DFT results

[HSE] hexagonal La2O3 (space group #164), point defect Sc(La), on 1 of 18 sublattice sites: theoretical largest energy gap near the Fermi level = 5.275 eV, theoretical HOMO-LUMO gap = 5.275 eV; vs measured: undoped La2O3 (P-3m1): band gap = 5.4 eV
[LDA+U] RuGaF6 (space group R-3), neutral Cu interstitial, 32-atom cell: theoretical largest energy gap near the Fermi level = 1.030 eV, theoretical HOMO-LUMO gap = 0.000 eV
[HSE] α-TeO2 (space group #92), point defect P(O), 6.25% P doping: theoretical largest energy gap near the Fermi level = 1.188 eV, theoretical HOMO-LUMO gap = 1.118 eV, total spin moment ms of the cell = 1 Bohr magnetons, maximum site-projected spin moment = 0.499 Bohr magnetons; vs measured: undoped TeO2 (α, P41212): optical gap = 3.75 eV
[GGA-PBEsol] Cd6HgS4Se3 (space group #160), point defect S(i)^{0}, supercell of 42 atoms: theoretical largest energy gap near the Fermi level = 0.249 eV, theoretical HOMO-LUMO gap = 0.249 eV
[revM06] In2GaAlP4 (space group #7), point defect v(Al)^{0}, supercell of 32 atoms (remark: doubtful: a missing or small moment may come from starting with too little spin, or none): theoretical largest energy gap near the Fermi level = 1.253 eV, theoretical HOMO-LUMO gap = 0.000 eV, total spin moment ms of the cell = 0.000 Bohr magnetons, maximum site-projected spin moment = 0.000 Bohr magnetons; vs measured: undoped Al0.25Ga0.25In0.5P (alloy, F-43m): band gap = 2.25 eV (disordered alloy, at direct-indirect crossover composition)
[r²SCAN] Ca8AuBi5 (space group #82): theoretical largest energy gap near the Fermi level = 0.734 eV, theoretical HOMO-LUMO gap = 0.734 eV
[BLYP] GaAl3As4 (space group R3m), Sn substituting for Al (site 4 of 6), 1 in 18: theoretical largest energy gap near the Fermi level = 0.927 eV, theoretical HOMO-LUMO gap = 0.000 eV; vs measured: undoped Ga0.25Al0.75As (alloy, F-43m): band gap = 2.0 eV (300 K, indirect, Schottky barrier photoresponse)
[DFT-LDA] ordered GeS0.25Se0.75 (space group #4), point defect P(S), on 1 of 4 sublattice sites: theoretical largest energy gap near the Fermi level = 0.614 eV, theoretical HOMO-LUMO gap = 0.000 eV; vs measured: GeS0.25Se0.75 (alloy, Pnma): band gap = 1.27 eV (nanostructure, diffuse reflectance)
[DD-r2SCANH] RbSnCl3 (space group #148): theoretical largest energy gap near the Fermi level = 6.338 eV, theoretical HOMO-LUMO gap = 6.338 eV
[BLYP+D3(BJ)] Cd3Zn3S4Se2 (space group #115), point defect Cd(Zn)^{0} (next to 2 S and 2 Se), supercell of 24 atoms: theoretical largest energy gap near the Fermi level = 1.283 eV, theoretical HOMO-LUMO gap = 1.283 eV
[HSE] Mg2CuInSe4 (space group Cm): theoretical largest energy gap near the Fermi level = 1.026 eV, theoretical HOMO-LUMO gap = 1.026 eV
[HSE] ZrSiO4 (space group #141), point defect H(O), on 1 of 24 sublattice sites: theoretical largest energy gap near the Fermi level = 4.878 eV, theoretical HOMO-LUMO gap = 1.169 eV, total spin moment ms of the cell = 1 Bohr magnetons, maximum site-projected spin moment = 0.230 Bohr magnetons; vs measured: undoped ZrSiO4 (body-centred tetragonal, I41/amd): band gap = 6.5 eV (approximate)
[HSEsol] InSbSeTe2, point defect v(Se)^{0} in a sheet, supercell of 35 atoms: theoretical largest energy gap near the Fermi level = 0.935 eV, theoretical HOMO-LUMO gap = 0.935 eV
[HSE] ilmenite-type ZnGeO3 (space group R-3), As substituting for Ge, 1 in 8: theoretical largest energy gap near the Fermi level = 3.584 eV, theoretical HOMO-LUMO gap = 0.000 eV
[SCAN+rVV10] BeAg2SiTe4 (space group I-4): theoretical largest energy gap near the Fermi level = 1.207 eV, theoretical HOMO-LUMO gap = 1.207 eV
[HSE] CaMgGe (space group #129), point defect Sb(Ge), on 1 of 8 sublattice sites: theoretical largest energy gap near the Fermi level = 0.620 eV, theoretical HOMO-LUMO gap = 0.000 eV
[PBE0] SrAsH (space group #11): theoretical largest energy gap near the Fermi level = 1.890 eV, theoretical HOMO-LUMO gap = 1.890 eV
[N12-SX] Hf3TiS4Se4 (space group #164): theoretical largest energy gap near the Fermi level = 0.502 eV, theoretical HOMO-LUMO gap = 0.502 eV
[HSE] Ga8As7Sb (space group Pm): theoretical largest energy gap near the Fermi level = 0.912 eV, theoretical HOMO-LUMO gap = 0.912 eV
[HSE] Si2Te3, point defect Al(Si) (4-fold site) in a sheet, on 1 of 16 sublattice sites: theoretical largest energy gap near the Fermi level = 0.229 eV, theoretical HOMO-LUMO gap = 0.000 eV
[GGA-PBEsol] Sn2OF5 (space group C2/m), Ge substituting for Sn (site 1 of 3), 12.5% Ge: theoretical largest energy gap near the Fermi level = 1.923 eV, theoretical HOMO-LUMO gap = 1.923 eV
[r²SCAN] Cs2ZrO3 (space group Cmcm), neutral H interstitial, 36-atom cell: theoretical largest energy gap near the Fermi level = 4.374 eV, theoretical HOMO-LUMO gap = 0.000 eV
[HSE] CuAlTe2 (space group I-42d): theoretical largest energy gap near the Fermi level = 2.252 eV, theoretical HOMO-LUMO gap = 2.252 eV; vs measured: band gap = 2.06 eV (chalcopyrite, 300 K)
[HSE] InGa3Al2N6 (space group #21): theoretical largest energy gap near the Fermi level = 3.033 eV, theoretical HOMO-LUMO gap = 3.033 eV